Simulation summary

1. Y₃NiAl₃Ge₂ (P6̄2m, no. 189), (101̄0) slab, 6.0-Å-thick slab: DFT-PBEsol calculated band gap 0.00 eV
2. EuAgSeF (P4/nmm, no. 129): hybrid DFT (HSE06) (remark: doubtful) calculated band gap 1.15 eV; vs experiment: band gap 2.11 eV (powder, diffuse reflectance spectroscopy)
3. Ga2GeSe (I-42d), (110) surface, 8.1 Å film: DFT-PBEsol calculated band gap 0.78 eV
4. Ba2PtCu (R3m): r2SCAN+SOC calculated band gap 0.00 eV
5. Cs₂AgCl (Cmcm, no. 63), (001) slab, 14.6-Å-thick slab: HISS (remark: doubtful: the gap is so narrow that the bands may be crossed or inverted) calculated band gap 0.09 eV
6. Ti2SnN, (11-20) film, about 8 Å thick (on the ordered crystal's own axes), with Ge for the outermost Sn: DFT-PBEsol calculated band gap 0.00 eV
7. IrPtSi (P4/nmm, no. 129): hybrid DFT (HSE06) calculated band gap 0.00 eV
8. FrMnBr₃ (P6₃/mmc, no. 194), (101̄0) slab, 6.6-Å-thick slab: hybrid DFT (HSE06) (remark: not the ground state) calculated band gap 4.10 eV
9. InAlS₂ (I4/mcm, no. 140): OFR2 calculated band gap 0.00 eV
10. HfTaGe (I4/mmm): DFT (r2SCAN) calculated band gap 0.00 eV
11. Mg₂Zn₂Se₃Te (Cm, no. 8), (010) slab, 8.3-Å-thick slab: HISS calculated band gap 3.56 eV
12. NiAu2 (C2/m), (001) surface, 13.4 Å film: DFT-PBEsol calculated band gap 0.00 eV
13. ScV₄Ru₅ (P4/mmm, no. 123): DFT (r2SCAN) calculated band gap 0.00 eV
14. CdCl2-type CdBr2 (R-3m), sheet, 5 layers: GLLB-SC calculated band gap 4.94 eV; vs experiment: bulk CdBr2 (R-3m): band gap 4.5 eV
15. CdHg2Se3 (Cc), (010) surface, 6.5 Å film: HISS calculated band gap 1.92 eV
16. LaNiIn (P6̄2m, no. 189): hybrid DFT (HSE06) calculated band gap 0.00 eV
17. Cd₃ZnSe₃Te (Cm, no. 8), (010) slab, 10.7-Å-thick slab: hybrid DFT (HSE06) calculated band gap 2.25 eV
18. scheelite SrWO₄ (I4₁/a, no. 88): hybrid DFT (HSE06) calculated band gap 5.52 eV
19. Pd₄SeS₇ (P3m1, no. 156): HSE06+D3(BJ) calculated band gap 0.00 eV
20. arsenopyrite-type FeAsTe, (010) slab, 6.0-Å-thick slab: hybrid DFT (HSE06) calculated band gap 1.18 eV
21. Hf₂NbVN₄ (Cm, no. 8): DFT (r2SCAN) calculated band gap 0.00 eV
22. Cd₄STe₃ (P4̄3m, no. 215): PBE0 calculated band gap 1.99 eV
23. Mg₃Y₂Cu (P6₃/mmc, no. 194), (101̄0) slab, 15.2-Å-thick slab: hybrid DFT (HSE06) calculated band gap 0.00 eV
24. Zr₂Ta₃Ir (P6₃/mmc, no. 194), (101̄0) slab, 9.5-Å-thick slab: DFT (r2SCAN) calculated band gap 0.00 eV